First-principles data

InPd7 (I4/mmm) | DFT-PBEsol | lowest optical phonon frequency at Γ (imaginary shown as negative) 100.4 1/cm
A15 V3Ge, As substituting for Ge, 1 in 8 | DFT-PBEsol | substitutional energy -0.54 eV
LaRbS2 (R-3m), neutral La monovacancy, 28-atom cell | DFT-HSE06 | calculated largest Eg near the Fermi energy 2.816 eV | calculated ε(lowest unoccupied) − ε(highest occupied) 0.467 eV | total spin magnetic moment of the cell 3 μB | max. atomic spin moment ms 0.288 μB; vs measured: LaRbS2 (R-3m): band gap = 3.84 eV (doped, band edge in photoluminescence excitation)
MoVTa, (100)-cut slab, about 8 Å thick (on the ordered crystal's own axes), with Nb for the outermost V | DFT-HSE06 | calculated band gap 0.00 eV
VTaHfSi6 (P2), Ga substituting for Si (next to 1 Hf, 5 Si, 1 Ta and 3 V), 1 in 24 | DFT-r2SCAN | DOS near EF (about ±0.4 eV) 0.277 states/eV per atom
HgSbTeI (Cm), Ga substituting for Hg, 1 in 6 | DFT-PBEsol | substitutional energy 0.50 eV
Y3Si (Pnma) | DFT-HSE06 | DOS near EF (about ±0.4 eV) 0.851 states/eV per atom
PuSe (Fm-3m) | DFT-PBEsol | lattice parameter a 5.769 Å; vs measured: a = 5.77 Å (NaCl type)
ZnBeS2 (Cm), (010) slab, 3.6 Å film | DFT-r2SCAN | surface energy γ 0.44 J m⁻²
Ag2Ba8AsP (C2/m) | PET-MAD-S 1.6 (machine-learned potential) | VRH shear modulus G 8.77 GPa | Hill-averaged Young's modulus 22.20 GPa | highest Γ-point phonon frequency of the simulation cell 202.4 1/cm | Ba4AgP–Ba4AgAs mixing energy (P2/m endmembers as reference) -0.258 meV/atom | ν_VRH 0.265 | longitudinal sound speed in the polycrystalline material 2.655 km s⁻¹
RbO4I (I41/a), (001) surface, 12.9 Å film | DFT-HSE06 (remark: doubtful: two programs disagree under PBEsol) | calculated minimum direct band gap 4.790 eV
Bi3NaO4Br2 (Amm2), (110) slab, 3.9 Å film | DFT-r2SCAN | ionization potential (IP) 5.86 eV
Si4C3Ge (Pmn21), (010) surface, 11.5 Å film | r²SCAN+D3(BJ) | DOS near EF (about ±0.2 eV) 0.224 states/eV per atom
Ga4CoCa (P2_1/m), Al substituting for Co, 1 in 4 | DFT-r2SCAN | lattice parameter a 4.141 Å | cell length b 6.580 Å | length of lattice vector c 8.031 Å | average distance from the impurity site to the 7 nearest atoms 2.619 Å | volume change per atom 2.996 %
Heusler AlRh2Mn, Ni substituting for Mn, 1 in 8 | DFT-PBEsol | lattice parameter a 5.950 Å | average distance from the impurity site to the 8 nearest atoms 2.558 Å | volume change per atom -0.376 %
Au3TiMg2 (P4/mmm) | optB86b-vdW+SOC | calculated band gap 0.00 eV